GW (G0W0 from PBE) predicts that alpha-plumbous oxide [P4/nmm, No. 129] has a calculated lowest direct bandgap of 2.283 eV. As measured, it has a smallest direct gap of 2.84 eV (300 K, optical absorption).
WC gives hexagonal silicon(IV) oxide [P6₂22, No. 180] a calculated lowest direct bandgap of 5.863 eV. In the lab, SiO2 (P42/mnm) shows an optical gap of 8.75 eV (single crystal, 290 K, optical absorption threshold).
AM05 predicts that ScGaN2 [R-3m] (on the lattice of ScInN2) has a calculated lowest direct bandgap of 1.170 eV.
GGA-PBEsol gives YInSc5N7 [Cm] a calculated lowest direct bandgap of 1.002 eV.
DFT-LDA predicts that wurtzite gallium mononitride has a calculated lowest direct bandgap of 2.198 eV. When it is measured, the band gap is 3.4 eV (wurtzite, at Γ).
PBE+D3 predicts that monoclinic ordered In₀.₅Al₀.₅N [Cm, No. 8] (uniaxial [010] strain of +1.2%) has a calculated lowest direct bandgap of 1.277 eV. In the lab, In0.5Al0.5N (alloy, wurtzite, P63mc) shows an optical gap of 2.56 eV (film, sputtered on sapphire, degenerate n-type 10^20-10^21 cm-3, Burstein-Moss shifted).
HSE predicts that cubic tricadmium diphosphide [Ia3̄, No. 206] has a calculated lowest direct bandgap of 0.753 eV. Experimentally, Cd3P2 (tetragonal, P42/nmc) has a band gap of 0.5 eV (approximate value).
vdW-DF-C09 predicts that trigonal KMgLaH₆ [P3m1, No. 156] (with the lattice vectors of KMgYH₆) has a calculated lowest direct bandgap of 2.891 eV.
HSE06@PBE gives rhombohedral Cs₄BaBr₆ [R3̄c, No. 167] (uniaxial [112̄0] strain of +1.2%) a calculated lowest direct bandgap of 5.361 eV.
HSE06@PBE predicts that hexagonal WSSe [P6̄m2, No. 187] has a calculated lowest direct bandgap of 1.539 eV. As measured, WSSe (alloy, P63/mmc) has an optical gap of 1.77 eV (1 layer, micro-photoluminescence peak).
HSE06@PBE predicts that K2TaNbO6 [P4mm] has a calculated lowest direct bandgap of 4.284 eV.
HSE06@PBE predicts that tetragonal Sr₂HfZrO₆ [P4/mmm, No. 123] (10 GPa) has a calculated lowest direct bandgap of 5.724 eV.
GGA-PBEsol predicts that tetragonal KLaTi₂O₆ [P4/mmm, No. 123] has a calculated lowest direct bandgap of 2.018 eV.
PBEsol+D3(BJ) gives orthorhombic ordered Mg₀.₅Zn₀.₅O [Pmn2₁, No. 31] (biaxially strained by -0.8% in the (001) plane) a calculated lowest direct bandgap of 1.715 eV. As measured, Mg0.5Zn0.5O (alloy, P63mc) has a band gap of 4.5 eV (film).
WC gives a freestanding sheet of Bi₂Se₂Te (-0.8% in-plane biaxial strain) a calculated lowest direct bandgap of 1.296 eV.
PBEsol0 predicts that MgZn3O4 [P3m1] (+1.5% uniaxial strain along [0001]) has a calculated lowest direct bandgap of 3.499 eV. Measurements on MgZn3O4 (alloy, P63mc) find a band gap of 3.83 eV (film, optical absorption).